At the PBEsol+D3 level, K₂SiAsP (#46) (remark: doubtful: it includes the strain energy of another functional's geometry) shows a ΔH_f of -0.53 eV/atom. According to PET-OMAD-S+D3(BJ) (machine-learned potential), C10H6Te2 (P-1) has a volume of 11.7 Å3/atom. When it is measured, the volume is 13.11 Å³/atom (298 K, diffraction). At the r2SCAN+D3(BJ) level, C₇H₆N₂ (#4) shows a ΔH_f of -0.02 eV/atom. According to HSE06 hybrid DFT, SnMoS₄ (#8) (remark: doubtful: it includes the strain energy of another functional's geometry) has a ΔH_f of -0.27 eV/atom. According to HSE12s, Ag₃NbS₃Te (#160) has a calculated band-gap energy of 2.27 eV. According to r2SCAN+rVV10, CrAl₃ (#139) (remark: not the ground state) has a N(E) within ~0.2 eV of E_F of 0.315 states/eV per atom, a spin polarization near E_F of -15.02 % and a largest on-site spin moment of 2.829 Bohr magnetons. According to rVV10, PbH₃BrClF (#62) (under an applied pressure of 2 GPa) has an electron band mass of 0.89 mₑ. According to r2SCAN meta-GGA, CdS (#156) has an electron band mass of 0.16 mₑ. As measured, CdS (wurtzite, zincblende) has an electron mass of 0.21 m_e (300 K). According to r2SCAN meta-GGA, VO₂ (#225) has a ΔH_f of -2.35 eV/atom. Experimentally, V2O4 (P21/c) has a formation enthalpy of -344 kcal/mol (298 K). According to PET-OMat-S (machine-learned potential), CoCu (P4/nmm) (at 10 GPa) has a volume of 10.7 Å3/atom. At the optB88-vdW level, Ir₂Rh₃Ag (#156) (fixed Ir₂Co₃Ag cell) shows a N(E) within ~0.2 eV of E_F of 1.126 states/eV per atom. At the HSE06+D3 level, InSe (#12) ((100)-plane biaxial strain: -1%) (remark: doubtful: the k-points may have missed a band edge, or a crossing of bands) shows a calculated band-gap energy of 2.03 eV. As measured, unstrained InSe (rhombohedral, R3m) has a band gap of 1.32 eV (indirect). According to DFT (PBEsol), Mn₅Co₆Si (#71) has a N(E) within ~0.4 eV of E_F of 0.653 states/eV per atom, a spin polarization near E_F of 74.27 % and a largest on-site spin moment of 2.803 Bohr magnetons. At the HSE12 level, HfZr₃Si₈ (#6) shows a N(E) within ~0.4 eV of E_F of 0.208 states/eV per atom. According to DFT (PBEsol), Ta4Ru5Al (P4/mmm) has a volume of 15.1 Å3/atom. At the DFT (PBEsol) level, Sn₃Pb₃STe₅ (#8) shows a volume of 30.9 Å3/atom. According to GAM, Sn₃Si (#122) has a ΔH_f of 0.35 eV/atom. At the DFT (PBEsol) level, UPt₄Ag (#216) shows a longitudinal sound speed in the polycrystalline material of 4.464 km/s, a polycrystalline transverse sound velocity of 2.380 km/s and an elastic Debye temperature θ_D of 307.0 K. According to PET-OMAD-S (machine-learned potential), ScPt₅Sn₂ (#139) has a ΔH_f of -0.59 eV/atom. At the r2SCAN meta-GGA level, Sr₉Cd₄Bi₉ (#55) ((010)-plane biaxial strain: +2%) shows a calculated band-gap energy of 0.00 eV. At the SevenNet-l3i5 (machine-learned potential) level, NaBa₂O₆I (#225) shows a G_VRH of 44.06 GPa, a Young's modulus (Voigt–Reuss–Hill average) of 111.1 GPa, an elastic constant C11 of 136.2 GPa, an elastic constant C12 of 47.78 GPa, an elastic constant C44 of 43.94 GPa and a Poisson's ratio from the Hill-averaged bulk and shear moduli of 0.260. At the PET-MAD-S 1.6 (machine-learned potential) level, Li₄SiGeS₆ (#8) ((001) biaxial strain, ε_∥ = +3%, ε_⊥ = 0) shows a strain-induced change in total energy of 9.598 meV per atom and an average in-plane stress (tensile positive) of 2.411 GPa. At the revTPSS level, CoTi₃Cu₄ (#99) (fixed CoNi₃Cu₄ cell) shows a N(E) within ~0.2 eV of E_F of 0.931 states/eV per atom. At the PET-MAD-S 1.6 (machine-learned potential) level, Ag₃TiF₇ (#160) shows an elastic constant C44 of 17.59 GPa, a Poisson's ratio from the Hill-averaged bulk and shear moduli of 0.375, a longitudinal sound speed in the polycrystalline material of 3.942 km/s, a polycrystalline transverse sound velocity of 1.764 km/s and an elastic Debye temperature θ_D of 251.0 K.